Benchmark for HfNBr (Pmmn)

Volume
- experiment: 21.12 Å³/atom (diffraction)
- calculated, optB88-vdW: 21.1 Å³/atom
- calculated, r2SCAN+rVV10: 21 Å³/atom
- calculated, HSE06: 23.36 Å³/atom
- calculated, r2SCAN: 21.96 Å³/atom
- calculated, vdW-DF3-opt2: 21.01 Å³/atom
- calculated, PET-MAD-S 1.6+D3(BJ) (machine-learned potential): 21.14 Å³/atom
- calculated, PBE: 24.25 Å³/atom
- calculated, vdW-DF2: 22.66 Å³/atom
- calculated, HSE06+D3(BJ): 20.16 Å³/atom
- calculated, r2SCAN+D3(BJ): 20.9 Å³/atom
- calculated, HSE06+D3: 20.43 Å³/atom
- calculated, PBE+D3(BJ): 20.96 Å³/atom
- calculated, LDA: 20.01 Å³/atom
- calculated, PET-OMat-S+D3(BJ) (machine-learned potential): 20.92 Å³/atom